A Cl interstitial in L12 Cu3Al [Pm-3m, no. 221] was studied in r²SCAN, where its single-atom chlorine binding energy in the host equals -4.07 eV, its excess volume of the cell with one added Cl atom over the pristine cell equals 30.1 Å^3 and its M_tot(host cell + one Cl atom) − M_tot(host cell) equals 0.00 μB.
the TiGeSi (11-1) surface [C2/c, no. 15] was studied in r²SCAN, where its ΔE_H* (r2SCAN) equals -0.24 eV, its ΔE_N* (r2SCAN) equals -0.91 eV and its E_ads(H) − E_ads(N) (r2SCAN) equals 0.672 eV.
KAgBi2O4 [C2] was studied in r²SCAN+rVV10, where its ΔH_f equals -1.2 eV per atom.
Ca2Pt4GaGe3 [P-4m2, no. 115] was studied in r²SCAN, where its ΔH_f equals -0.9 eV per atom.
Within r²SCAN, Ti3Cu4Al2 [P6_3/mcm, no. 193] is found to have a K_0 of 134 GPa.
Within r²SCAN+rVV10, the (211) surface of InAl3As4 [P-43m] is found to have an E_surf of 1.1 J/m^2.
Within r²SCAN, Ca7MnZr8(BO3)16 [R-3, no. 148] is found to have an elastic shear modulus of 59 GPa and a modulus of elasticity in tension of 153 GPa.
Within r²SCAN, Sc4ZrN4 [I4/m, no. 87] is found to have a volume per atom of 13 Å3/atom.
Ca2Mn2As2O [C2/m, no. 12] was studied in r²SCAN, where its ΔH_f equals -1.4 eV per atom.
Within the study of a defect (r²SCAN, against HSE06's band edges), a N interstitial in AgCu2AsS4 [I-42m, no. 121] is found to have a defect formation energy E_f (E_F at midgap, most favorable chemical potentials) of 3.53 eV and a ΔE_f of the interstitial (E_F at mid-gap, μ of the pure element) of 2.50 eV.
When In2O3 (Ia-3) is measured, the bulk modulus is 184 GPa (powder, synchrotron XRD in diamond anvil cell at room temperature). bixbyite In2O3 was studied in r²SCAN+rVV10, where its K_0 equals 174 GPa.
Within r²SCAN, PrIrP [I4_1md, no. 109] is found to have an elastic shear modulus of 49 GPa and a modulus of elasticity in tension of 132 GPa.
The (011) surface of BaPd3Sn [Imma] was studied in r²SCAN, where its E_surf equals 0.8 J/m^2.
Within r²SCAN, MoAlB MAB phase [Cmcm] is found to have a magnetic moment per atom of 0.0 μB per atom.
Within r²SCAN, ZnAlAsSe [R3m, no. 160] is found to have a density of 4.49 g/cm^3, an E_hull (compound itself excluded from the hull) of 0 meV per atom and a cohesive energy per atom of 3.35 eV per atom.
Ti47CrIn16 [Cm, no. 8] was studied in r²SCAN, where its density equals 5.87 g/cm^3, its E_hull (compound itself excluded from the hull) equals 10 meV per atom, its cohesive energy per atom equals 4.28 eV per atom and its electronic density of states at the Fermi level N(E_F) equals 0.73 per eV per atom.
Rb2SnP2 [Ibam] was studied in HSE06, where its theoretical minimum direct energy gap equals 2.27 eV, its theoretical electronic band gap E_g with SOC included equals 1.98 eV, its density equals 3.40 g/cm^3 and its E_hull (compound itself excluded from the hull) equals -4 meV per atom.
MgSb2Se4 [C2/m, no. 12] was studied in a fit to the RPA's screening (on r²SCAN's bands), where its screening wavenumber equals 1.18 Å⁻¹.
MgIn2Te4 [I-4] was studied in r²SCAN+rVV10, where its volume per atom equals 35 Å3/atom.
La2Cu2Ga [Immm, no. 71] was studied in r²SCAN, where its magnetic moment per atom equals 0.0 μB per atom.
ScCo2Ga3 [Cmcm, no. 63] was studied in r²SCAN+rVV10 (remark: the magnetic order is undecided), where its maximum local magnetic moment equals 0.60 μB, its net magnetization equals 0.00 T, its magnitude of the spin polarization at the Fermi level equals 0.00 % and its FM stabilisation energy against the most favourable competing order equals -3 meV per magnetic atom.
Within HSE06, Ca3Al2N4 [C2/c, no. 15] is found to have a theoretical minimum direct energy gap of 3.75 eV.
Within r²SCAN, Fe5Ga3Ge2 [C2/m, no. 12] is found to have a maximum local magnetic moment of 2.62 μB, a net magnetization of 0.00 T, a magnitude of the spin polarization at the Fermi level of 0.00 % and a FM stabilisation energy against the most favourable competing order of -52 meV per magnetic atom.
ZrBeB [P-6m2, no. 187] was studied in r²SCAN, where its volume per atom equals 12 Å3/atom.